DFT results

r²SCAN+D3(BJ)-ATM gives KF (Fm3̄m, No. 225) (ε_[001] = +2%, uniaxial) a volume of 18.8 Å³/atom. When unstrained KF (Fm-3m) is measured, the volume is 19.11 Å³/atom (diffraction).
MACE-MPA-0 (machine-learned potential) gives Al₂GaBAs₄ (P4̄2m, No. 111) a volume of 21.0 Å³/atom.
MACE-MPA-0 (machine-learned potential) gives Ba₂NbSnO₆ (I4/m, No. 87) a volume of 14.9 Å³/atom.
DFT (LDA) gives ZrSSe (P3m1, No. 156) a volume of 22.3 Å³/atom.
DFT-PBE gives LiCo₂O₄ (P2/m, No. 10) (ε_[010] = -0.75%, uniaxial) a volume of 9.5 Å³/atom.
DFT-PBEsol gives PbAl₂TiO₆ (P4/mmm, No. 123) a volume of 9.9 Å³/atom.
rev-vdW-DF2 predicts that hexagonal graphite (C) has a volume of 8.7 Å³/atom. Experimentally, it has a volume of 8.82 Å³/atom (diffraction).
DFT-PBE predicts that SiO₂ (P6₃22, No. 182) (under biaxial strain of +1.2% in the (101̄0) plane) has a volume of 16.6 Å³/atom. Experimentally, unstrained SiO2 (P3221) has a volume of 12.56 Å³/atom (298 K, diffraction).
PBEsol+D3 gives LiS₂O₂Cl (Imm2, No. 44) a volume of 19.8 Å³/atom.
DFT-PBE predicts that Ti₃NiSi₄ (Pm, No. 6) has a volume of 14.3 Å³/atom.
PBEsol+D3(BJ) predicts that Li2AgSn (F-43m) has a volume of 16.0 Å³/atom. In experiments on Li2AgSn (F-43m), the volume is 17.58 Å³/atom (diffraction).
DFT-PBE gives GaAl₂InO₆ (Cm, No. 8) a volume of 10.9 Å³/atom.
PET-OMat-S (machine-learned potential) predicts that Pt₆GaPb (P4/mmm, No. 123) (under biaxial strain of +1.5% in the (100) plane) has a volume of 16.6 Å³/atom.
DFT (LDA) gives Hf₄TiSnSi₂O₁₆ (P4̄m2, No. 115) a volume of 11.3 Å³/atom.
DFT-PBEsol gives V₃TaNb₂C₆ (P6̄, No. 174) a volume of 11.1 Å³/atom.
DFT (LDA) predicts that V₂InO₄ (Fd3̄m, No. 227) (remark: not the ground state) has a volume of 11.2 Å³/atom.
vdW-DF-cx gives MoRu (R3̄m, No. 166) a volume of 14.5 Å³/atom.
DFT-PBEsol predicts that In₄C₃N (Pm3̄m, No. 221) has a volume of 13.3 Å³/atom.
DFT (LDA) gives HfSnS₄ (P3̄m1, No. 164) a volume of 21.2 Å³/atom.
DFT-r2SCAN predicts that rutile TiO₂ (P4₂/mnm, No. 136) has a volume of 10.5 Å³/atom. Experimentally, it has a volume of 10.41 Å³/atom (diffraction).
DFT-PBEsol gives Mg₃ZnO₄ (Cmmm, No. 65) (under biaxial strain of -3% in the (001) plane) a volume of 9.0 Å³/atom.
DFT-r2SCAN predicts that Ta₃W₂Cr₃N₄ (P4mm, No. 99) has a volume of 11.3 Å³/atom.
MACE-MPA-0 (machine-learned potential) predicts that Zr₃SiO₈ (Pmm2, No. 25) has a volume of 11.3 Å³/atom.
PET-OMat-S (machine-learned potential) predicts that VCrP₈ (C2, No. 5) has a volume of 15.4 Å³/atom.
DFT-PBEsol gives Ba₂HfTe₄ (I4/mmm, No. 139) (under biaxial strain of +2.4% in the (001) plane) a volume of 38.4 Å³/atom.
DFT-PBEsol gives InAlO₃ (R32, No. 155) (under biaxial strain of +1% in the (0001) plane) a volume of 10.7 Å³/atom.
DFT-PBEsol gives Li2CuSb (F-43m) a volume of 15.4 Å³/atom.
PET-MAD-S 1.6 (machine-learned potential) predicts that Ti₃Nb₂N₅ (R3̄m, No. 166) (under biaxial strain of -2.4% in the (101̄0) plane) has a volume of 9.8 Å³/atom.
GFN1-xTB (tight binding) predicts that Mo₆SbS₈ (R3̄, No. 148) has a volume of 18.5 Å³/atom.
DFT-PBEsol predicts that B1 YSe (under biaxial strain of +2.4% in the (001) plane) has a volume of 24.0 Å³/atom. In the lab, unstrained YSe (Fm-3m) shows a volume of 23.19 Å³/atom (diffraction).
DFT-PBE predicts that Ni₂InSb (Fm3̄m, No. 225) (under 6 GPa) has a volume of 15.7 Å³/atom.
MACE-MPA-0 (machine-learned potential) gives ZrSi4GeN8 (I-4) (+1.6% biaxial strain in the (001) plane) a volume of 11.1 Å³/atom.